Compound & Symmetry & System & Functional & Remark & Result & experiment \\
\hline
ordered Ge$_{1.5}$Si$_{1.5}$C & Pm & biaxially strained by +1% in the (001) plane & r2SCAN meta-GGA & - & lattice constant a 6.008 Å; lattice constant b 3.549 Å; lattice constant c 6.162 Å; density 4.123 g/cm³; mean distance to the nearest neighbour 1.997 Å; shortest distance from C to its first shell of neighbours 1.580 Å & - \\
Cd2Sn2AsSb3 & C2 & -2.25% biaxial strain in the (100) plane & r2SCAN meta-GGA & - & lattice constant a 14.45 Å; lattice constant b 6.340 Å; lattice constant c 6.308 Å; density 5.741 g/cm³; mean distance to the nearest neighbour 2.704 Å; shortest distance from As to its first shell of neighbours 2.645 Å & - \\
UNiGa$_{5}$ & P4/mmm & - & DFT (PBEsol) & not the ground state & lattice constant a 4.180 Å; lattice constant c 6.674 Å; density 9.188 g/cm³; mean distance to the nearest neighbour 2.593 Å & a = 4.231, c = 6.774 Å (diffraction) \\
Si$_{5}$Ge$_{6}$C & P3m1 & under uniaxial strain of +1.5% in the [0001] direction & r2SCAN meta-GGA & - & lattice constant a 3.820 Å; lattice constant c 19.07 Å; density 4.054 g/cm³; mean distance to the nearest neighbour 2.303 Å; shortest distance from C to its first shell of neighbours 2.017 Å; longest distance from C to its first shell of neighbours 2.017 Å & - \\
NaBiAg$_{2}$Cl$_{6}$ & R3 & at a pressure of 6 GPa & HSE06 hybrid DFT & - & lattice constant a 6.934 Å; lattice constant c 16.30 Å; density 4.847 g/cm³; mean distance to the nearest neighbour 2.552 Å; mean distance from the Bi site to its 6 nearest neighbours 2.667 Å & - \\
TiRh$_{4}$Zn$_{2}$Ge & P4/mmm & - & r2SCAN meta-GGA & - & lattice constant a 4.210 Å; lattice constant c 6.138 Å; density 10.12 g/cm³; mean distance to the nearest neighbour 2.592 Å; shortest distance from Ti to its first shell of neighbours 2.631 Å; longest distance from Ti to its first shell of neighbours 2.631 Å & - \\
W$_{2}$MoSe$_{6}$ & P$\bar{6}$m2 & at a pressure of 1.5 GPa & r2SCAN+D3(BJ) & - & lattice constant a 3.283 Å; lattice constant c 19.72 Å; density 8.459 g/cm³; mean distance to the nearest neighbour 2.523 Å; shortest distance from Mo to its first shell of neighbours 2.519 Å; longest distance from Mo to its first shell of neighbours 2.519 Å & - \\
RbTe & Pbam & +1.6% uniaxial strain along [100] & DFT (PBEsol) & - & lattice constant a 5.819 Å; lattice constant b 10.88 Å; lattice constant c 4.838 Å; density 4.618 g/cm³; mean distance to the nearest neighbour 3.195 Å; shortest distance from Rb to its first shell of neighbours 3.551 Å & RbTe (Pbam): a = 5.854 Å (powder, Rietveld refinement, on the paper's own axes) \\
KNaBeGeCl$_{6}$ & R3 & biaxially strained by -2% in the (0001) plane & HSE06 hybrid DFT & - & lattice constant a 6.680 Å; lattice constant c 22.61 Å; density 2.032 g/cm³; mean distance to the nearest neighbour 2.304 Å; shortest distance from Na to its first shell of neighbours 2.855 Å; longest distance from Na to its first shell of neighbours 2.908 Å & - \\
CaMn$_{2}$P$_{2}$ & I4/mmm & biaxially strained by +1% in the (001) plane & DFT (PBEsol) & - & lattice constant a 3.850 Å; lattice constant c 9.777 Å; density 4.857 g/cm³; mean distance to the nearest neighbour 2.389 Å; shortest distance from Ca to its first shell of neighbours 3.024 Å; longest distance from Ca to its first shell of neighbours 3.111 Å & - \\
TaRhCo2 & P4/mmm & - & r2SCAN meta-GGA & - & lattice constant a 3.718 Å; lattice constant c 3.671 Å; density 13.14 g/cm³; mean distance to the nearest neighbour 2.613 Å; shortest distance from Co to its first shell of neighbours 2.613 Å; longest distance from Co to its first shell of neighbours 2.629 Å & - \\
TiSn$_{3}$S$_{8}$ & R$\bar{3}$m & biaxially strained by +2% in the (11$\bar{2}$0) plane & r2SCAN meta-GGA & - & lattice constant a 7.464 Å; lattice constant c 17.84 Å; density 3.882 g/cm³; mean distance to the nearest neighbour 2.521 Å; shortest distance from Ti to its first shell of neighbours 2.481 Å; longest distance from Ti to its first shell of neighbours 2.491 Å & - \\
Hg$_{7}$Se$_{5}$Te$_{2}$ & R3m & biaxially strained by -0.75% in the (0001) plane & r2SCAN meta-GGA & - & lattice constant a 4.426 Å; lattice constant c 76.93 Å; density 7.841 g/cm³; mean distance to the nearest neighbour 2.694 Å; shortest distance from Te to its first shell of neighbours 2.793 Å; longest distance from Te to its first shell of neighbours 2.836 Å & - \\
FePt$_{2}$Ga & I4/mmm & under uniaxial strain of +1% in the [001] direction & DFT (PBEsol) & - & lattice constant a 3.887 Å; lattice constant c 7.399 Å; density 15.32 g/cm³; mean distance to the nearest neighbour 2.683 Å; shortest distance from Pt to its first shell of neighbours 2.683 Å; longest distance from Pt to its first shell of neighbours 2.748 Å & - \\
Y3ZnGa2 & I4/mmm & - & r2SCAN meta-GGA & - & lattice constant a 5.034 Å; lattice constant c 21.41 Å; density 5.774 g/cm³; mean distance to the nearest neighbour 3.070 Å; shortest distance from Y to its first shell of neighbours 3.057 Å; longest distance from Y to its first shell of neighbours 3.108 Å & - \\
La2Ag3AlSn4 & P-4m2 & - & DFT (PBEsol) & - & lattice constant a 4.546 Å; lattice constant c 11.53 Å; density 7.688 g/cm³; mean distance to the nearest neighbour 2.842 Å & - \\
Ca$_{3}$Ni$_{7}$SiGe & R3m & - & r2SCAN meta-GGA & - & lattice constant a 5.185 Å; lattice constant c 22.92 Å; density 5.899 g/cm³; mean distance to the nearest neighbour 2.494 Å & - \\
Ta2Ru4CoNi & P4/mmm & - & r2SCAN meta-GGA & - & lattice constant a 3.815 Å; lattice constant c 7.533 Å; density 13.38 g/cm³; mean distance to the nearest neighbour 2.680 Å; shortest distance from Co to its first shell of neighbours 2.679 Å; longest distance from Co to its first shell of neighbours 2.698 Å & - \\
MgIrRhAl & F$\bar{4}$3m & - & r2SCAN meta-GGA & - & lattice constant a 6.050 Å; density 10.39 g/cm³; mean distance to the nearest neighbour 2.620 Å; shortest distance from Rh to its first shell of neighbours 2.620 Å; longest distance from Rh to its first shell of neighbours 2.620 Å & - \\
MgSn2I6 & C2/m & - & r2SCAN+rVV10 & - & lattice constant a 18.80 Å; lattice constant b 4.348 Å; lattice constant c 8.784 Å; density 4.828 g/cm³; mean distance to the nearest neighbour 3.030 Å; β of the conventional cell 101.5 ° & - \\
CaSnTeO$_{6}$ & P312 & - & HSE06 hybrid DFT & - & lattice constant a 5.273 Å; lattice constant c 5.041 Å; density 5.232 g/cm³; mean distance to the nearest neighbour 1.994 Å; shortest distance from Ca to its first shell of neighbours 2.418 Å; longest distance from Ca to its first shell of neighbours 2.418 Å & - \\
ordered MoSe$_{1.5}$Te$_{0.5}$ & Pm & - & r2SCAN+D3(BJ) & - & lattice constant a 6.095 Å; lattice constant b 3.319 Å; lattice constant c 6.623 Å; density 6.897 g/cm³; mean distance to the nearest neighbour 2.563 Å & - \\
MnRh & Pm$\bar{3}$m & parallel magnetic moments & DFT (PBEsol) & - & lattice constant a 2.987 Å; density 9.836 g/cm³; mean distance to the nearest neighbour 2.587 Å & MnRh (β, CsCl type, Pm-3m): a = 3.044 Å \\
PtCo$_{3}$Al$_{4}$ & P4/mmm & under uniaxial strain of -0.75% in the [110] direction & r2SCAN meta-GGA & - & lattice constant a 2.791 Å; lattice constant c 12.31 Å; density 8.303 g/cm³; mean distance to the nearest neighbour 2.470 Å; shortest distance from Pt to its first shell of neighbours 2.676 Å; longest distance from Pt to its first shell of neighbours 2.791 Å & - \\